Calculated properties

Experimentally, LaB6 (Pm-3m) has a C44 of 84 GPa (single crystal, 200 K, ultrasonic). When LaB6 in Pm-3m is calculated with rev-vdW-DF2, the elastic stiffness constant C33 is 477 GPa, the elastic stiffness constant C44 is 91.2 GPa and the elastic stiffness constant C66 is 91.2 GPa. We ran BLYP on cubic Laves phase YAl2 and found that its elastic stiffness constant C33 is 149 GPa, its elastic stiffness constant C44 is 43.9 GPa and its elastic stiffness constant C66 is 43.9 GPa. When sursassite (Mn2Al3Si3O11(OH)3) is calculated with r2SCAN meta-GGA, the elastic stiffness constant C33 is 286 GPa, the elastic stiffness constant C44 is 65.8 GPa and the elastic stiffness constant C66 is 93.5 GPa. In the lab, ReB2 (P63/mmc) shows a C33 of 1023 GPa (hexagonal ReB2 type, 295 K, resonant ultrasound spectroscopy), a C44 of 269 GPa (hexagonal ReB2 type, 295 K, resonant ultrasound spectroscopy) and a C66 of 241 GPa (hexagonal ReB2 type, 295 K, resonant ultrasound spectroscopy). We ran r2SCAN meta-GGA on hexagonal ReB2 and found that its elastic stiffness constant C33 is 1078 GPa, its elastic stiffness constant C44 is 278 GPa and its elastic stiffness constant C66 is 257 GPa. We ran BLYP on Yb2Ti2O7 in Fd-3m, #227 and found that its elastic stiffness constant C33 is 299 GPa, its elastic stiffness constant C44 is 81.6 GPa and its elastic stiffness constant C66 is 81.6 GPa. We ran r2SCAN meta-GGA on CsTi3Bi5 in P6/mmm, #191 and found that its elastic stiffness constant C33 is 19.3 GPa, its elastic stiffness constant C44 is 9.4 GPa and its elastic stiffness constant C66 is 24.7 GPa. In the lab, KMnF3 (Pm-3m) shows a C44 of 27.27 GPa (perovskite, 293 K, sound velocity). We ran vdW-DF-cx on cubic perovskite KMnF3 in Pm-3m and found that its elastic stiffness constant C33 is 114 GPa, its elastic stiffness constant C44 is 24.4 GPa and its elastic stiffness constant C66 is 24.4 GPa. When SrIn2As2 in P63/mmc is calculated with optB88-vdW, the elastic stiffness constant C33 is 83.8 GPa, the elastic stiffness constant C44 is 26.5 GPa and the elastic stiffness constant C66 is 30.2 GPa.